Computed values

crystal  symmetry  system  theory  average volume per atom [Å³ per atom]  measured
Bi$_2$SnPb  R3m  at 2 GPa  PET-OMat-S (machine-learned potential)  32.1  -
ordered InP$_{0.75}$As$_{0.25}$  Pm  -  WC  26.4  -
SnGaZr$_6$  P$\bar{6}$m2  -  DFT-PBE  21.6  -
VNbTi$_2$Si$_8$  C222  -  PET-MAD-S 1.6 (machine-learned potential)  13.7  -
ordered AlP$_{0.5}$As$_{0.5}$  Cm  -  DFT-PBEsol  21.6  -
NbTi$_4$N$_5$  R$\bar{3}$m  -  DFT-r2SCAN  9.7  -
CrTm$_2$C$_2$  Pnma  -  DFT-PBE  15.3  -
ordered WS$_{1.5}$Se$_{0.5}$  Cm  -0.5% uniaxial strain along [010]  GFN1-xTB (tight binding)  17.2  -
ordered InAl$_{0.5}$Ga$_{0.5}$O$_3$  R3  -  revPBE  11.3  -
InB7P5As3  Cm  -  DFT-PBE  14.1  -
Sn2Ge5Si  R3m  -  PET-OMAD-S (machine-learned potential)  25.2  -
CdSn$_2$Pb$_3$S$_6$  P4mm  at 0.5 GPa  DFT (LDA)  23.1  -
Sr$_3$RbAsSe$_2$  P4/mmm  -2% biaxial strain in the (001) plane  DFT-PBEsol  34.5  -
BaTe2  I4/mcm  +2% biaxial strain in the (001) plane  PET-OMAD-S (machine-learned potential)  38.2  -
ordered Ba$_{0.5}$Ca$_{0.5}$HgO$_2$  P4/mmm  -  DFT-PBE  17.3  -
AlIn$_5$PSb$_5$  Cm  +1% uniaxial strain along [100]  DFT (LDA)  31.3  -
L12 AuCu$_3$  -  -  DFT-PBEsol  12.7  volume = 13.08 Å³/atom (diffraction)
Al6As5Sb  P3m1  +1% biaxial strain in the (0001) plane  GFN1-xTB (tight binding)  22.6  -
cinnabar-type CdTe  -  -  DFT-r2SCAN  31.4  CdTe (F-43m): volume = 34.01 Å³/atom (diffraction)
rock-salt MgS  -  -  DFT-PBEsol  17.4  volume = 17.61 Å³/atom (diffraction)
ordered CdSe$_{0.5}$Te$_{0.5}$  R3m  -2% biaxial strain in the (0001) plane  DFT-PBE  32.1  -
IrPd$_5$GeSi$_2$  Amm2  -3% biaxial strain in the (010) plane  DFT-r2SCAN  14.4  -
CaZnTe2Se8  I-4  at 4 GPa  PET-OMat-S (machine-learned potential)  25.0  -
YGaN$_2$  R3m  -  PET-OMat-S (machine-learned potential)  15.2  -